1. BaAuCu intermetallic [P-6m2, hexagonal]: BLYP wavenumber of the lowest-lying optical phonon at the Brillouin zone centre (negative if imaginary) 72.44 cm⁻¹
2. Li2CdSnSeSTe2 [Cm]: DFT-r2SCAN mass per unit volume 4.468 g/cm3, average nearest-neighbour interatomic distance 2.548 Å, unit-cell edge length a 8.450 Å, b 8.814 Å, c-axis length 7.406 Å, conventional-cell β 124.6 degrees
3. F4 Ir4 S3 Se1 [R3m, rhombohedral]: r2SCAN+D3(BJ) electron effective mass m* 1.63 m_0
4. Ge1 Hg1 Se1 Te1 [P-6m2, hexagonal]: optB88-vdW ΔEf 0.01 eV/atom
5. LaPtBr [P-3m1]: r2SCAN+D3(BJ) volume 29.3 Å³ per atom
6. La4Ru4Si3Ge [I4mm], at 0.5 GPa: DFT-r2SCAN (remark: without LO-TO splitting) maximum zone-center phonon frequency (no LO-TO splitting) 354 cm⁻¹
7. C1 P2 Rb2 [C2/m, monoclinic]: DFT-PBEsol calculated band gap 1.56 eV
8. Cu3Sn intermetallic [P63/mmc, hexagonal], biaxially strained by +3% in the (11-20) plane: r2SCAN+rVV10 volume 14.2 Å³ per atom [measured: unstrained Cu3Sn (Cmcm): volume = 14.29 Å³/atom (293 K, diffraction)]
9. Bi1 C2 Lu4 Sn1 [P-6m2, hexagonal]: DFT-HSE06 N(E) within ~0.2 eV of EF 0.265 states/eV per atom, arithmetic mean of the Voigt and Reuss shear moduli 55.47 GPa, modulus of elasticity (Hill average) 138.1 GPa, elastic constant C11 168.2 GPa, elastic constant C12 53.67 GPa, elastic constant C13 48.89 GPa
10. TlPbGaF6 (thallium lead gallium fluoride) [P3, trigonal]: DFT-r2SCAN static k value 21.5
11. Al5 In1 N3 P3 [P3m1, trigonal]: PET-MAD-S 1.6 (machine-learned potential) volume 15.9 Å³ per atom
12. ScAgZnAl [F-43m], +3% biaxial strain in the (001) plane: DFT-HSE06 wavenumber of the lowest-lying optical phonon at the Brillouin zone centre (negative if imaginary) 115.5 cm⁻¹
13. GaZn5 intermetallic [P-6m2, hexagonal]: r2SCAN+SOC ΔEf 0.06 eV/atom
14. NaCl-type CaSe: DFT-PBEsol highest zone-center phonon frequency of the computed cell 198.9 cm⁻¹
15. Br1 F1 I1 La1 [R3m, rhombohedral]: DFT (LDA) (remark: doubtful) electron effective mass m* 1.08 m_0
16. HfPdAgAl intermetallic [F-43m, cubic], in the unit cell of HfPdAgIn: rMS-RPBEl N(E) within ~0.2 eV of EF 0.421 states/eV per atom, mean Fermi speed 5.295 10⁵ m/s
17. Hf2RuTiO8 [Cmmm]: MACE-MPA-0 (machine-learned potential) arithmetic mean of the Voigt and Reuss shear moduli 81.17 GPa, modulus of elasticity (Hill average) 214.7 GPa, νH 0.323, isotropic aggregate VP 6.474 km/s, aggregate shear-wave velocity VS 3.313 km/s, elastic-constant Debye temperature TD 484.5 K
18. Ti10AlGa intermetallic [C2/m, monoclinic]: PET-OMat-S (machine-learned potential) ΔEf -0.18 eV/atom
19. La5YMo2O12 (lanthanum yttrium molybdenum oxide) [P1, triclinic]: DFT-HSE06 (remark: not the ground state) calculated band gap 2.53 eV
20. F2 Ga1 O6 Sc1 Se2 [Pm, monoclinic]: DFT-PBEsol ΔEf -1.88 eV/atom
21. Fr2MoCuI6 [Fm-3m]: DFT-HSE06 (remark: not the ground state) highest spin magnetic moment among all atomic sites 2.618 μ_B
22. K2InBiCl6 (potassium indium bismuth chloride) [R3, rhombohedral]: DFT-r2SCAN ΔEf -1.58 eV/atom
23. AgIn2 [P63/mmc]: PBEsol+D3(BJ) ΔEf 0.00 eV/atom
24. rutile IrO2: PET-MAD-S 1.6 (machine-learned potential) wavenumber of the lowest-lying optical phonon at the Brillouin zone centre (negative if imaginary) 164.0 cm⁻¹